Task: estimate the MACE-MPA-0 (machine-learned potential) result for YAl2InN4 (I-4m2).
Answer: softest optical mode frequency at q = 0 (negative if unstable) -325.2 cm⁻¹

Task: estimate the DFT (PBE) result for monoclinic NiCo₂PtSi₄ (Pm, monoclinic).
Answer: heat of formation -0.58 eV per atom

Q: What does WC give for orthorhombic Nb₂MoN₃ (Immm, orthorhombic)?
A: The calculated E_g is 0.00 eV.

Q: What does DFT (PBEsol) give for tetragonal hafnium titanate (P-42₁m, tetragonal) ((001)-plane biaxial strain: +2.4%, cell clamped out of plane)?
A: The average in-plane normal stress (+ tensile, − compressive) is 9.285 GPa.

Q: What does DFT (r2SCAN) give for trigonal MnLi₂N₂ (P-3m1, trigonal) ([1-100] axis strained uniaxially by -1.5%) (remark: without LO-TO splitting)?
A: The top zone-centre optical mode is 697 cm⁻¹.

Q: What does SevenNet-l3i5 (machine-learned potential) give for L12 PtPd₃?
A: The incompressibility is 189 GPa.

Task: estimate the MACE-MPA-0 (machine-learned potential) result for tetragonal Al₅W₂Ta₃ (P4/mmm, tetragonal).
Answer: softest optical mode frequency at q = 0 (negative if unstable) 40.01 cm⁻¹

Task: estimate the DFT (PBE) result for rhombohedral Cu₃TeS₃Cl (R3m, rhombohedral) ((10-10)-plane biaxial strain: -2.4%, cell clamped out of plane).
Answer: electron effective mass 0.61 mₑ

Q: What does DFT (PBE) give for orthorhombic Ni₉Fe₂Mn (Cmmm, orthorhombic) (-1.5% (001) biaxial strain)?
A: The calculated E_g is 0.00 eV.

Q: What does PBEsol+U give for a 2D slab of manganous bromide (at the lattice parameters of MnCl₂)?
A: The softest optical mode frequency at q = 0 (negative if unstable) is 90.33 cm⁻¹.

Task: estimate the WC result for monoclinic TiHfCr₂N₄ (P2/m, monoclinic) (shear strain of +1.2% between the [100] and [010] directions).
Answer: N(E) within ~0.2 eV of E_F 0.257 states/eV per atom, spin polarization near the Fermi level -68.45 % and maximum local spin moment 2.178 Bohr magnetons

Task: estimate the DFT (PBEsol) result for SrLaGaO4 (I4mm) (+2% uniaxial strain along [110], other dimensions held).
Answer: softest optical mode frequency at q = 0 (negative if unstable) 74.51 cm⁻¹, mean electronic dielectric constant ε_∞ 4.537 and isotropically averaged refractive index n(λ → ∞) 2.130
In the lab, unstrained SrLaGaO4 (tetragonal, I4/mmm) shows an electronic permittivity of 4.02 (along c, infrared reflectance). In the lab, unstrained SrLaGaO4 (alloy, I4/mmm) shows a refractive index of 2.053 (along c, ellipsometry at 488 nm).

Task: estimate the GLLB-SC result for rhombohedral GaAlIn₂O₆ (R3, rhombohedral) (shear strain of +0.75% between the [1-100] and [0001] directions) (remark: doubtful).
Answer: hole effective mass m_h* harmonically averaged over directions 1.828 mₑ

Q: What does DFT (PBEsol) give for orthorhombic Ti₅Hf₂N₇ (Immm, orthorhombic)?
A: The heat of formation is -1.94 eV per atom.

Task: estimate the DFT (PBE) result for trigonal Mg₄As₂O₉ (P-3, trigonal) (P = 4 GPa).
Answer: calculated direct band gap 1.657 eV

Task: estimate the DFT (PBEsol) result for monoclinic CoMo₂S₄ (C2/m, monoclinic) (+0.5% (001) biaxial strain).
Answer: average volume per atom 14.7 A^3/atom
In experiments on unstrained CoMo2S4 (C2/m), the volume is 15.82 Å³/atom (diffraction).